Calculated properties

Al3Co3Ni2Ti2 (space group #99) by MN15-L (remark: doubtful) -> density of states within about 0.2 eV of the Fermi level 0.456 states/eV per atom, spin polarisation near the Fermi level 18.37 %, largest spin moment on one atom 1.735 μB
CdGa2N2O4Zn3 (space group #1), uniaxially strained by +0.75% along [100] by vdW-DF2 -> calculated band gap 0.93 eV
RhIn3 (space group P42/mnm), +2.25% biaxial strain in the (110) plane, other dimensions held by DFT (r2SCAN) -> mean distance to the nearest neighbour 2.693 Å, shortest distance from In to its first shell of neighbours 2.659 Å, longest distance from In to its first shell of neighbours 2.826 Å
Al2Ba3In4 (space group #12) by DFT (PBEsol) -> volume 31.0 Å³/atom
Ir2MnTa (space group #47), 8 GPa by DFT-LDA (remark: not the ground state) -> density of states within about 0.4 eV of the Fermi level 0.891 states/eV per atom, largest spin moment on one atom 1.656 μB
Sn2Ta (space group #70) by DFT (r2SCAN) -> density of states within about 0.4 eV of the Fermi level 0.474 states/eV per atom, shear modulus (Hill average) 54.31 GPa, Young's modulus (Hill average) 140.2 GPa, Poisson's ratio (Hill average) 0.291, longitudinal speed of sound in a polycrystal 4.215 km/s, transverse speed of sound in a polycrystal 2.290 km/s
BeHg4Te5 (space group I-4), +1.6% biaxial strain in the (001) plane by DFT (r2SCAN) -> volume 32.8 Å³/atom
InNi2 (space group #63) by r2SCAN-L -> density of states within about 0.2 eV of the Fermi level 0.716 states/eV per atom
Zr2CrRh (space group Cmmm) by DFT (r2SCAN) -> magnetic moment 0.32 μB/atom
ClFe2I5 (space group #38) by r2SCAN+rVV10 -> density of states within about 0.2 eV of the Fermi level 0.813 states/eV per atom, spin polarisation near the Fermi level 32.34 %, largest spin moment on one atom 3.572 μB
Al4AsBP4 (space group #82) by TASK -> calculated band gap 2.08 eV
D022 Pt3V (space group #139), +2.4% biaxial strain parallel to (001) by WC -> density of states within about 0.2 eV of the Fermi level 0.955 states/eV per atom, mean Fermi velocity 2.826 10⁵ m/s, spin polarisation near the Fermi level 21.73 %, largest spin moment on one atom 0.326 μB [measured: unstrained Pt3V (phase not stated): ordered moment 1 μB (for V, 1.7 K, atomically ordered)]
AgCu5 (space group #10) by DFT (r2SCAN) -> lowest optical phonon at the zone centre (negative if imaginary) 69.02 cm⁻¹
BGa2Hf6 (space group #123) by vdW-DF-cx (remark: doubtful: it includes the strain energy of another functional's geometry) -> formation energy -0.30 eV/atom
tetragonal strontium hafnate (space group #140), uniaxially strained by +0.75% along [110] by r2SCAN0 -> calculated smallest direct gap 6.792 eV [measured: SrHfO3 (Pnma): band gap 6.1 eV (film, spectroscopic ellipsometry)]
C22H24S2 (space group #2) by PBEsol+D3(BJ) (remark: doubtful) -> electron effective mass 4.51 m_e